DFT results

compound  space group  case  theory  result  expt.
BaCa2P2  P-3m1  -  diffusion Monte Carlo on cohesion (with LDA's fixed nodes)  cohesive energy by diffusion Monte Carlo 3.84 eV per atom  -
triclinic As₄O₄Cl₁₂  P1̄, no. 2  -  r2SCAN+D4  lattice energy 134.5 kJ/mol  -
rhombohedral AgAu₃S₂  R3̄m, no. 166  -  vdW-DF3-opt2  formation energy -0.03 eV/atom  -
Au3I2Br  C2/m  -  optB86b-vdW  density 8.02 g/cm³; energy above competing phases 59 meV/atom  -
hexagonal Zr₂AsO₂  P6₃/mmc, no. 194  -  PBE  net magnetic moment 0.00 μB/atom  -
NdCdAsO  P4/nmm  -  PBE  density 7.03 g/cm³; energy above competing phases -10 meV/atom  -
triclinic FeCrO₄(OH)  P1̄, no. 2  -  r2SCAN  largest atomic moment 3.81 μB; magnetisation 0.00 T; lead of parallel spins over the best other order -151 meV per magnetic atom  -
cubic FeH (iron(I) hydride)  Fm3̄m, no. 225  -  r2SCAN  largest atomic moment 2.48 μB; magnetisation 2.18 T; size of the spin polarisation at Fermi level 59 %; lead of parallel spins over the best other order 74 meV per magnetic atom  FeH (P63/mmc): ordered moment 2.2 μB (powder, for Fe); FeH (ε' (double hcp), P63/mmc): saturation moment per atom 1.1 μB (0 K, approximate, x about 1)
rhombohedral NaLaSe₂  R3̄m, no. 166  -  HSEsol  calculated least direct gap 3.37 eV; density 4.78 g/cm³; energy above competing phases -35 meV/atom  -
orthorhombic Tl₂HgSe₄  Cmc2₁, no. 36  -  r2SCAN+rVV10  volume 29.4 Å³/atom  -
PdAuSn8  C222  compare: mixture  LDA against the same mixture  energy in LDA above the mixture of its competing phases -28 meV per atom  -
monoclinic CaO₂ (calcium dioxide)  C2/c, no. 15  -  r2SCAN+rVV10  volume 12.2 Å³/atom  -
hexagonal CaEu₂H₆  P6̄2m, no. 189  -  r2SCAN+rVV10  density 5.18 g/cm³; energy above competing phases 4 meV/atom; cohesive energy 3.04 eV/atom  -
monoclinic RbCoCrCl₆  Cm, no. 8  -  r2SCAN+U  volume 24.5 Å³/atom  -
KScO2  Fd-3m  -  r2SCAN  net magnetic moment 0.00 μB/atom  -
LiAlS2  R-3m  -  r2SCAN  formation energy -1.40 eV/atom  -